Simulation summary

Crystal & Symmetry & Case & experiment & Theory & Remark & Valence band maximum below the vacuum level [eV] \\
\hline
Ba2HfO4 & I4/mmm & (001) surface, 20.3 Å film & - & PBE & - & 3.62 \\
MgSiO3 (magnesium metasilicate) & - & film, in (100) orientation,, slab thickness of about 12 Å, indexed in the ordered cell, O atoms nearest the surface replaced with S & - & PBE & - & 5.86 \\
NaH (sodium hydride) & Fm-3m, #225 & (001) surface plane, slab thickness = 7.2 Å & - & r2SCAN & - & 4.37 \\
CuInSSe(010) slab & Cc, #9 & slab thickness = 12.2 Å & - & optB88-vdW & - & 5.17 \\
ordered Ga0.2Al0.8As0.6Sb0.4(11-20) slab & R3m, #160 & slab thickness = 8.3 Å & - & r2SCAN & - & 5.29 \\
zinc-blende GaP & F-43m & (110) surface, 11.7 Å film & ionisation energy = 6.01 eV ((110) face) & HSE06@PBE & - & 5.76 \\
alpha-germanium monotelluride(11-20) slab & - & slab thickness = 10.4 Å & - & PBEsol & - & 4.73 \\
thortveitite-type manganese(II) pyrovanadate(110) slab & - & slab thickness = 10.2 Å & Mn2V2O7 (phase not stated): ionisation energy = 5.5 eV (film, UPS) & PBE & - & 5.59 \\
zinc-blende ZnSe(110) slab & F-43m, #216 & slab thickness = 6.1 Å & ionisation energy = 6.82 eV ((110) face, photothreshold) & AM05 & - & 5.78 \\
WSeTe & P-3m1, #164 & 2D form, 4-layer stack & - & rev-vdW-DF2 & - & 3.80 \\
CuPt-ordered Al0.5Ga0.5As(11-20) slab & - & slab thickness = 10.0 Å & - & RPBE+D3 & - & 4.95 \\
ilmenite CdTiO3 & R-3 & (10-11) surface, 13.0 Å film & - & revPBE & - & 5.75 \\
alpha-LiGaO2 & R-3m & (11-20) surface, 8.7 Å film & - & PBEsol & - & 5.91 \\
Ga2O3 & - & (0001) film, about 9 Å thick, with Lu for the outermost Ga & - & SCAN & - & 3.15 \\
ordered In0.5Ga0.5S & R3m, #160 & 2D form, layer number N = 1 & - & HSE06 & doubtful & 6.80 \\
SnGeSeTe & Pm & sheet, 2 layers & - & HSE06@PBE & doubtful & 3.80 \\
InGa2Al2Sb5 & R3m & (11-20) surface, 4.5 Å film & - & PBE & - & 4.95 \\
ordered CdS0.5Te0.5(11-20) slab & R3m, #160 & slab thickness = 4.4 Å & - & LDA & - & 5.79 \\
ordered In0.5Al0.5N(11-20) slab & P3m1, #156 & slab thickness = 6.7 Å & - & r2SCAN & - & 5.57 \\
TiO2 (titania) & - & film, in (001) orientation,, ~9 Å thick, outermost O replaced by S & - & LDA & - & 6.23 \\
Mo3Se2S4 & - & 2D form & - & PBE & - & 5.69 \\
2H-tungsten telluride & P6_3/mmc, #194 & 2D form, 2-layer stack & - & rSCAN & - & 4.81 \\
InAlSbBi(11-20) slab & R3m, #160 & slab thickness = 4.6 Å & - & PBE+D3(BJ) & - & 4.49 \\
InGaNAs & - & film, in (11-20) orientation,, slab thickness of about 8 Å, indexed in the ordered cell, As atoms nearest the surface replaced with Sb & - & PBE+D3 & - & 4.84 \\